Simulation summary

Q: What does DFT (r2SCAN) give for AlSbO4 [P3121]?
A: The minimum optical phonon frequency ω_min at the Γ point (imaginary modes negative) is 31.87 cm⁻¹, the average high-frequency dielectric constant is 2.795, the n_avg (long-wavelength limit, mean over directions) is 1.672 and the birefringence Δn (n_e − n_o) is 0.020.

Task: estimate the GFN1-xTB (tight binding) result for 1T-TiS2 [P-3m1] (+2% uniaxial strain along [11-20]) (remark: doubtful: it relaxed to a cell whose proportions differ from the given one's by over 8%).
Answer: minimum optical phonon frequency ω_min at the Γ point (imaginary modes negative) 220.0 cm⁻¹

Q: What does DFT (PBEsol) give for rhombohedral Cu3SnSr2 [R-3m]?
A: The minimum optical phonon frequency ω_min at the Γ point (imaginary modes negative) is -32.64 cm⁻¹.

Q: What does DFT (r2SCAN) give for rhombohedral Mg2Te5Zn3 [R3m]?
A: The minimum optical phonon frequency ω_min at the Γ point (imaginary modes negative) is 28.11 cm⁻¹, the average high-frequency dielectric constant is 6.540 and the n_avg (long-wavelength limit, mean over directions) is 2.557.

Q: What does PET-MAD-S 1.6 (machine-learned potential) give for rhombohedral F6HgLi2Mg [R3]?
A: The minimum optical phonon frequency ω_min at the Γ point (imaginary modes negative) is 94.27 cm⁻¹.

Q: What does DFT (PBEsol) give for trigonal IMgNaTe [P3m1]?
A: The minimum optical phonon frequency ω_min at the Γ point (imaginary modes negative) is 40.25 cm⁻¹, the average high-frequency dielectric constant is 4.601, the κ_l,avg (300 K) is 1.023 W/m·K, the basal-plane (⊥ c) lattice thermal conductivity at room temperature is 1.095 W/m·K, the c-axis lattice thermal conductivity at room temperature is 0.878 W/m·K and the κ_l,avg (300 K, no isotope scattering) is 1.032 W/m·K.

Task: estimate the PET-OMat-S (machine-learned potential) result for tetragonal Al3CuIrNi [P4mm].
Answer: minimum optical phonon frequency ω_min at the Γ point (imaginary modes negative) 99.35 cm⁻¹

Measurements on LaO3Sc (Pnma) find a refractive index of 2.15 (film, ellipsometry at 400 nm).
Q: What does DFT (PBEsol) give for monoclinic LaO3Sc [P2_1/m]?
A: The minimum optical phonon frequency ω_min at the Γ point (imaginary modes negative) is 104.0 cm⁻¹, the average high-frequency dielectric constant is 4.235, the κ_l,avg (300 K) is 5.689 W/m·K, the κ_l,avg (300 K, no isotope scattering) is 5.691 W/m·K and the n_avg (long-wavelength limit, mean over directions) is 2.058.

Q: What does DFT (PBEsol) give for hexagonal AuTiZn [P6_3/mmc]?
A: The minimum optical phonon frequency ω_min at the Γ point (imaginary modes negative) is 69.23 cm⁻¹, the ρ_ph(300 K) in the ab plane is 47.98 uOhm cm, the ρ_ph(300 K) along c is 18.33 uOhm cm, the EPC constant λ is 0.383 and the average distance an electron travels between collisions at room temperature is 4.923 nm.

Task: estimate the hybrid DFT (HSE06) result for rhombohedral AsCdGaSe [R3m].
Answer: minimum optical phonon frequency ω_min at the Γ point (imaginary modes negative) 47.83 cm⁻¹

Q: What does DFT (PBEsol) give for MgHg6Se5Te2 [R3m] (-0.8% biaxial strain in the (0001) plane)?
A: The minimum optical phonon frequency ω_min at the Γ point (imaginary modes negative) is 13.37 cm⁻¹.

Q: What does hybrid DFT (HSE06) give for WMoPt4 [P4/mmm] (+2.4% uniaxial strain along [001], other dimensions held)?
A: The minimum optical phonon frequency ω_min at the Γ point (imaginary modes negative) is 39.41 cm⁻¹.